First-principles data

LaInSeS [No. 6] by r2SCAN+D3(BJ) → electron effective mass m* 0.60 mₑ
SrTe [No. 194], pressure: 1.5 GPa by r2SCAN → calculated energy band gap 2.22 eV; vs measured: SrTe (Fm-3m) at ambient pressure: smallest direct gap = 3.6 eV (optical spectroscopy)
Pt$_{3}$In [No. 194] by HSEsol+SOC → density of states within about 0.2 eV of the Fermi energy 0.613 states/eV per atom
RhNiAs [No. 216] by HSEsol+SOC → density of states within about 0.2 eV of the Fermi energy 0.397 states/eV per atom, mean Fermi speed 5.631 10⁵ m/s
brownmillerite Sr2In2O5 [Ima2], +2% uniaxial strain along [001] by r2SCAN → cell volume per atom 15.7 Å³ per atom; vs measured: unstrained Sr2In2O5 (Ima2): volume = 15.46 Å³/atom (diffraction)
CaIn2SnO6 [R3], +0.75% biaxial strain in the (10-10) plane by PBEsol → strain energy 0.993 meV per atom, mean in-plane stress (negative in compression) 1.625 GPa
BaSeSO$_{6}$ [No. 146] by rVV10 → cell volume per atom 22.0 Å³ per atom
BaMg2As2O8 [R-3] by PBEsol → Debye characteristic temperature from elastic data 433.2 K
wurtzite GaSb by mTASK → calculated lowest direct bandgap 0.661 eV; vs measured: GaSb (P63mc): band gap = 0.84 eV (nanostructure, monochromated valence EELS onset)
Cs4BeSb2 [R-3m], on the lattice of Cs4BeAs2 by PBEsol → lowest optical-branch frequency at the BZ center (negative for an imaginary mode) 17.85 cm^-1, mean electronic dielectric constant ε$_{∞}$ 5.711, polarization-averaged long-wavelength refractive index 2.390
HfNbCGa [P63mc] by PBEsol → lowest optical-branch frequency at the BZ center (negative for an imaginary mode) 64.66 cm^-1, phonon-limited basal-plane resistivity at room temperature 22.71 μΩ cm, 300 K lattice-scattering resistivity along c 19.47 μΩ cm, electron-phonon coupling parameter 0.243, electronic mean free path at room temperature 10.91 nm
TaPtRhZn [I-4m2] by r2SCAN → bulk resistivity at room temperature 25.0 μΩ cm
CuPt-ordered In$_{0.5}$Al$_{0.5}$P, -2% isotropic strain within the (0001) plane by GFN1-xTB (tight binding) → lowest optical-branch frequency at the BZ center (negative for an imaginary mode) 48.15 cm^-1
CaPt$_{6}$B$_{2}$ [No. 191] by r2SCAN → calculated energy band gap 0.00 eV
ordered K$_{2}$S$_{0.5}$Se$_{0.5}$ [No. 12] by r2SCAN-L → electron effective mass m* 0.31 mₑ
Cd$_{3}$Pt$_{4}$Cu [No. 139] by HSE06 → density of states within about 0.2 eV of the Fermi energy 0.245 states/eV per atom
WPt$_{5}$ [No. 189], pressure: 6 GPa by HSE06 → density of states within about 0.2 eV of the Fermi energy 0.783 states/eV per atom
CaMgHgF$_{6}$ [No. 44] by SevenNet-l3i5 (machine-learned potential) (remark: without LO-TO splitting) → highest phonon wavenumber at q = 0 (without LO–TO splitting) 396 cm^-1
Cu$_{3}$In [No. 221] by r2SCAN+SOC → density of states within about 0.2 eV of the Fermi energy 0.280 states/eV per atom, mean Fermi speed 11.57 10⁵ m/s
ordered Ta$_{0.5}$Nb$_{1.5}$Se [No. 99], -1.5% isotropic strain within the (001) plane by TPSS → density of states within about 0.2 eV of the Fermi energy 0.702 states/eV per atom
KClF$_{6}$ [No. 148], uniaxially strained by +2.25% along [11$\bar{2}$0] by PBEsol → lowest optical-branch frequency at the BZ center (negative for an imaginary mode) 33.56 cm^-1, mean electronic dielectric constant ε$_{∞}$ 2.428, polarization-averaged long-wavelength refractive index 1.558
AlGaPBi [No. 9] by rev-vdW-DF2 (remark: doubtful: it includes the strain energy of another functional's geometry) → mixing enthalpy with respect to I$\bar{4}$2d Al$_{2}$PBi and I$\bar{4}$2d Ga$_{2}$PBi 2.765 meV per atom
RbAlSi [No. 194] by r2SCAN → harmonic average of the effective mass of holes over crystal directions 0.249 mₑ
Bi$_{2}$Se$_{3}$ [No. 164] by r2SCAN+D3(BJ) → cell volume per atom 29.5 Å³ per atom; vs measured: Bi2Se3 (R-3m): volume = 28.38 Å³/atom (diffraction)